{"formula": "decomposition of the BF adsorbate to B and F adatoms on rhodium (111)", "xc": "r²SCAN+rVV10//rev-vdW-DF2", "remark": "the same calculation in rev-vdW-DF2 missed its lab check; the slab's lower magnetic state isn't used", "activation energy from the adsorbed reactant [eV]": 2.55}
{"formula": "gas-phase dissociative ionization e⁻ + TaCl4(OEt) → TaCl4⁺ + OEt + 2 e⁻", "xc": "r²SCAN-D4//ωB97X-D3(BJ)", "remark": "not checked against measurements; a structure keeps a stray imaginary mode", "thermodynamic threshold energy at 0 K [eV]": 11.05}
{"formula": "reactant complex of the gas-phase oxygen transfer MoCl4 + N2O → MoOCl4 + N2", "case": "triplet multiplicity", "xc": "ωB97M-V//ωB97X-D3(BJ)", "remark": "not checked against measurements", "H_rel (298 K, separated reactants as zero) [kJ/mol]": -20.4}
{"formula": "amorphous In-Ga-Zn oxide (In:Ga:Zn = 3:1:2)", "case": "O atom (bonded to 1 In, 1 Ga and 1 Zn; 3.43 Å from the defect) at an O vacancy holding one H (charge -1; as H on metal; the missing O was bonded to 3 In; nearest metals In at 1.5 Å, In at 2.2 Å, Ga at 2.5 Å, In at 2.7 Å and In at 3.5 Å)", "xc": "DFT (r2SCAN)", "remark": "such values missed their lab check; a learned potential made the glass; it may ionize in a larger cell; metals trap two of the electrons, and in HSE06 such forms are almost never as stable as charge +1; includes a lasting rearrangement of the glass", "¹⁷O C_Q [MHz]": 3.05, "quadrupolar asymmetry": 0.73}
{"formula": "the reaction BHN(C(CH3)(NCH3))(CH3)* → Me-amd* + BH* on Ru(0001)", "case": "Me-amd: N,N'-dimethylacetamidinate", "xc": "r²SCAN+rVV10//rev-vdW-DF2", "remark": "the same calculation in rev-vdW-DF2 missed its lab check", "activation energy from the adsorbed reactant [eV]": 1.13}
{"formula": "N(CH3)2 ligand dissociation on Al/Ni-terminated NiAl(110) (Al(N(CH3)2)Cl* → AlCl* + N(CH3)2*)", "xc": "harmonic transition-state theory on r²SCAN+rVV10//rev-vdW-DF2", "remark": "the same calculation in rev-vdW-DF2 missed its lab check on barriers", "log10 of the forward rate constant in s⁻¹ at 200 °C": 1.6, "log10 of the forward rate constant in s⁻¹ at 300 °C": 3.6, "log10 of the forward rate constant in s⁻¹ at 400 °C": 5.1, "log10 of the site-normalized backward rate constant in s⁻¹ at unit coverages, 300 °C": 11.4}
{"formula": "CrB-type ZrAl", "case": "a < c < b", "xc": "DFT (PBEsol)", "lattice constant a [Å]": 3.322, "unit cell dimension b [Å]": 10.852, "unit-cell parameter c [Å]": 4.261, "experiment": "a = 3.353, b = 10.866, c = 4.266 Å (on the paper's own axes)"}
{"formula": "gas-phase reaction Ge(NH2)2 → Ge(NH2) + NH2", "xc": "CCSD(T)//PBE0-D3(BJ)", "remark": "not checked against measurements", "ΔH_diss(298 K) of the bond [kJ/mol]": 350.3}